Simulation summary

| formula | symmetry | observed | theory | result |
|---|---|---|---|---|
| monoclinic Nb1 O4 Sn1 | #8 | - | r2SCAN shifted to the HSE06 gap | n (λ = 589 nm, E at 36° to a) 2.47; RI at 589 nm (33° from the c axis) 2.50; refractive index n along [010] at λ = 589 nm 2.51 |
| monoclinic C₂H₈NO₂P | #14 | - | r2SCAN+rVV10 shifted to the HSE06 gap | n (λ = 589 nm, E at 40° to a) 1.60; RI at 589 nm (31° from the c axis) 1.62; refractive index n along [010] at λ = 589 nm 1.62 |
| orthorhombic Na₂Mg₃(SO₄)₃(OH)₂·4H₂O | #36 | - | r2SCAN shifted to the HSE06 gap | index of refraction for a-polarized light (589 nm) 1.51; refractive index n along [010] at λ = 589 nm 1.52; refractive index n in the crystallographic c direction at λ = 589 nm 1.52 |
| RaMn2O4 | P21/m | - | r2SCAN+U shifted to the HSE06 gap | refractive index n along [010] at λ = 589 nm 1.94; refractive index along c* at a wavelength of 589 nm 2.12; index of refraction for a-polarized light (589 nm) 2.22 |
| LaTi11O20 | P-1 | - | r2SCAN+U shifted to the HSE06 gap | index of refraction at 46° to the b-axis for a wavelength of 589 nm 1.84; RI at 589 nm (36° from the c axis) 2.29; n (λ = 589 nm, E at 36° to a) 2.41 |
| monoclinic Au2 Ge1 Te2 | #14 | - | r2SCAN+rVV10 shifted to the HSE06 gap | refractive index n along [010] at λ = 589 nm 3.50; RI at 589 nm (48° from the c axis) 4.04; n (λ = 589 nm, E at 40° to a) 4.22 |
| orthorhombic Ba3 Cu1 O9 Sb2 | #36 | - | r2SCAN shifted to the HSE06 gap | index of refraction for a-polarized light (589 nm) 2.14; refractive index n along [010] at λ = 589 nm 2.17; refractive index n in the crystallographic c direction at λ = 589 nm 2.13 |
| triclinic C₁₀H₁₃N₂O₇Re | #2 | - | r2SCAN+rVV10 shifted to the HSE06 gap | index of refraction at 25° to the b-axis for a wavelength of 589 nm 1.77; n (λ = 589 nm, E at 34° to a) 1.84; RI at 589 nm (52° from the c axis) 1.86 |
| monoclinic Fe1 Ni1 O12 V4 | #5 | - | r2SCAN+U shifted to the HSE06 gap | RI at 589 nm (13° from the c axis) 2.15; refractive index n along [010] at λ = 589 nm 2.20; n (λ = 589 nm, E at 33° to a) 2.32 |
| CsTl2WCl8 | P2/m | - | r2SCAN+U+rVV10 shifted to the HSE06 gap | RI at 589 nm (40° from the c axis) 1.94; refractive index n along [010] at λ = 589 nm 2.12; n (λ = 589 nm, E at 19° to a) 2.10 |
| K2TlAsBr6 | R3 | - | r2SCAN+rVV10 shifted to the HSE06 gap | ordinary refractive index at 589 nm 2.50; refractive index n in the crystallographic c direction at λ = 589 nm 2.43 |
| orthorhombic O16 Tb1 V4 Y3 | #21 | - | r2SCAN shifted to the HSE06 gap | index of refraction for a-polarized light (589 nm) 2.20; refractive index n along [010] at λ = 589 nm 2.01; refractive index n in the crystallographic c direction at λ = 589 nm 2.01 |
| orthorhombic C₃H₆P₂O₃ | #31 | - | r2SCAN+rVV10 shifted to the HSE06 gap | index of refraction for a-polarized light (589 nm) 1.71; refractive index n along [010] at λ = 589 nm 1.71; refractive index n in the crystallographic c direction at λ = 589 nm 1.74 |
| trigonal Co1 O6 Sb2 | #162 | - | r2SCAN+U shifted to the HSE06 gap | ordinary refractive index at 589 nm 2.04; refractive index n in the crystallographic c direction at λ = 589 nm 1.96 |
| hexagonal H9 Re1 Sr1 | #194 | - | r2SCAN shifted to the HSE06 gap | ordinary refractive index at 589 nm 1.98; refractive index n in the crystallographic c direction at λ = 589 nm 2.04 |
| Ag2HfTe3 | P21/m | - | r2SCAN+rVV10 shifted to the HSE06 gap | refractive index n along [010] at λ = 589 nm 3.55; RI at 589 nm (22° from the c axis) 3.56; n (λ = 589 nm, E at 32° to a) 4.52 |
| orthorhombic Mg1 O4 Te1 | #30 | - | r2SCAN shifted to the HSE06 gap | index of refraction for a-polarized light (589 nm) 1.95; refractive index n along [010] at λ = 589 nm 1.94; refractive index n in the crystallographic c direction at λ = 589 nm 1.93 |
| monoclinic Ag1 O3 Se1 | #12 | - | r2SCAN+rVV10 shifted to the HSE06 gap | n (λ = 589 nm, E at 4° to a) 1.04; refractive index n along [010] at λ = 589 nm 1.94; index of refraction at 589 nm almost perpendicular to the ab-plane 2.02 |
| rhombohedral F3 Mo1 Na3 O3 | #146 | - | r2SCAN shifted to the HSE06 gap | ordinary refractive index at 589 nm 1.78; refractive index n in the crystallographic c direction at λ = 589 nm 1.58 |
| monoclinic Br4 Cs2 F2 U1 | #12 | - | r2SCAN+U shifted to the HSE06 gap | RI at 589 nm (48° from the c axis) 1.64; n (λ = 589 nm, E at 36° to a) 1.74; refractive index n along [010] at λ = 589 nm 1.75 |
| rhombohedral S8 Sn1 Tl3 Y3 | #166 | - | r2SCAN+rVV10 shifted to the HSE06 gap | ordinary refractive index at 589 nm 2.67; refractive index n in the crystallographic c direction at λ = 589 nm 2.70 |
| rhombohedral Mg3 N2 | #167 | Mg3 N2 (Ia-3): refractive index = 2.3 (film, at 886 nm, spectroscopic ellipsometry) | r2SCAN shifted to the HSE06 gap | ordinary refractive index at 589 nm 2.32; refractive index n in the crystallographic c direction at λ = 589 nm 2.56 |
| monoclinic Al2 Cl2 S1 Te1 | #8 | - | r2SCAN+rVV10 shifted to the HSE06 gap | RI at 589 nm (8° from the c axis) 2.02; principal refractive index at 589 nm (axis close to the bc-plane normal) 2.08; refractive index n along [010] at λ = 589 nm 2.20 |
| monoclinic Bi1 Ce2 S6 Tl3 | #12 | - | r2SCAN+rVV10 shifted to the HSE06 gap | refractive index n along [010] at λ = 589 nm 2.64; n (λ = 589 nm, E at 39° to a) 2.64; RI at 589 nm (21° from the c axis) 2.66 |
| rhombohedral Br8 Ca3 Hg1 | #166 | - | r2SCAN+rVV10 shifted to the HSE06 gap | ordinary refractive index at 589 nm 1.96; refractive index n in the crystallographic c direction at λ = 589 nm 1.92 |
| SmInSnBr6 | P312 | - | r2SCAN+rVV10 shifted to the HSE06 gap | ordinary refractive index at 589 nm 2.24; refractive index n in the crystallographic c direction at λ = 589 nm 2.18 |
| hexagonal Ac3 Cl3 Np1 O6 | #176 | - | r2SCAN shifted to the HSE06 gap | ordinary refractive index at 589 nm 2.04; refractive index n in the crystallographic c direction at λ = 589 nm 2.10 |
| monoclinic B1 La1 S3 | #12 | - | r2SCAN shifted to the HSE06 gap | RI at 589 nm (35° from the c axis) 2.66; n (λ = 589 nm, E at 37° to a) 2.76; refractive index n along [010] at λ = 589 nm 2.78 |
| tetragonal Cu1 F8 Li6 | #139 | - | r2SCAN shifted to the HSE06 gap | ordinary refractive index at 589 nm 1.41; refractive index n in the crystallographic c direction at λ = 589 nm 1.39 |
| rhombohedral Br8 Mg1 Na3 Rb3 | #166 | - | r2SCAN+rVV10 shifted to the HSE06 gap | ordinary refractive index at 589 nm 1.67; refractive index n in the crystallographic c direction at λ = 589 nm 1.68 |
| orthorhombic Cs2 O2 Pt1 Rb1 | #58 | - | r2SCAN+rVV10 shifted to the HSE06 gap | index of refraction for a-polarized light (589 nm) 1.86; refractive index n along [010] at λ = 589 nm 1.93; refractive index n in the crystallographic c direction at λ = 589 nm 1.89 |
| gordonite (MgAl₂(PO₄)₂(OH)₂·8H₂O) | - | - | r2SCAN shifted to the HSE06 gap | RI at 589 nm (28° from the c axis) 1.53; n (λ = 589 nm, E at 57° to a) 1.53; n (λ = 589 nm, E at 34° to a) 1.55 |